- MnHg₂Ga₂ (space group Fmmm, orthorhombic): DFT-PBE (remark: not the ground state) theoretical band gap 0.00 eV
- InAgB2C2 (space group P-3m1): DFT-PBE theoretical band gap 0.00 eV
- HfCl4 (space group P2/c): HSE06@PBE theoretical band gap 5.45 eV
- Pb₃S₂Se (space group I4/mmm, tetragonal), (001) in-plane biaxial strain of +2.4%: HSE06@PBE theoretical band gap 0.90 eV
- GeAsSe, 2D sheet, +1% equibiaxial in-plane strain: HSE06+D3(BJ) theoretical band gap 2.73 eV
- pyrophanite (MnTiO₃): DFT-r2SCAN theoretical band gap 1.92 eV
- Ni₂SbBr (space group P4̄m2, tetragonal), fixed Ni₂AsBr cell: DFT-PBEsol theoretical band gap 0.00 eV
- Cs₂Pb₂Cl₃Br₃ (space group P4̄m2, tetragonal): DFT-r2SCAN theoretical band gap 2.22 eV; vs experiment: CsPbBr1.5Cl1.5 (alloy, Pnma): band gap = 2.72 eV
- CO₂ (space group P6₄22, hexagonal): GW (G0W0 from PBE) theoretical band gap 9.47 eV
- SnSiGe (space group Cm), +1.6% biaxial strain in the (100) plane, other dimensions held: DFT-PBE theoretical band gap 0.00 eV
- Sc₂Te₃ (space group C2/c, monoclinic), (001) in-plane biaxial strain of +1%: DFT-PBE theoretical band gap 0.00 eV
- ordered Ta₀.₇₅Nb₀.₂₅S₂, 2D sheet, +2% equibiaxial in-plane strain: DFT-PBEsol theoretical band gap 0.00 eV
- Mg2SnO4 (space group Fd-3m), on the lattice of Mg2GeO4: HSE06@PBE theoretical band gap 4.32 eV
- K₄ZnBiAs (space group R3m, rhombohedral), biaxially strained by +1% in the (101̄0) plane, cell otherwise fixed: HSE06@PBE theoretical band gap 0.92 eV
- Mg3Cd3Zn2S8 (space group C2/m), at 3 GPa: vdW-DF-cx theoretical band gap 0.84 eV
- tetragonal perovskite BaTiO₃: PBEsol+U theoretical band gap 2.05 eV; vs experiment: band gap = 3.4 eV
- α-GaN, (0001) in-plane biaxial strain of +1%: DFT-PBEsol theoretical band gap 1.81 eV; vs experiment: unstrained GaN (wurtzite, P63mc): band gap = 3.44 eV (300 K)
- beta-Ge₃N₄ (space group P6₃/m, hexagonal): DFT-PBE theoretical band gap 2.01 eV
- YSi (space group Pm3̄m, cubic): LDA (VWN) theoretical band gap 0.00 eV; vs experiment: YSi (Cmcm): band gap = 0 eV (metallic, no gap)
- BaTeF₆ (space group Fdd2, orthorhombic), +1% [010] uniaxial strain: optB88-vdW theoretical band gap 5.23 eV
- Fe₂Co₃Pd₃ (space group R3̄m, rhombohedral), fixed Fe₂Co₃Ni₃ cell: DFT-PBEsol theoretical band gap 0.00 eV
- Bi₃SbTe₆, 2D sheet, +2% uniaxial strain along the shortest lattice vector: DFT-PBEsol theoretical band gap 0.72 eV
- GeTaVS6, sheet, +6% uniaxial strain in its plane, at right angles to a shortest lattice vector, other dimensions held: SCAN theoretical band gap 0.22 eV
- Na₂CsS₃ (space group Amm2, orthorhombic): HSE06@PBE theoretical band gap 2.29 eV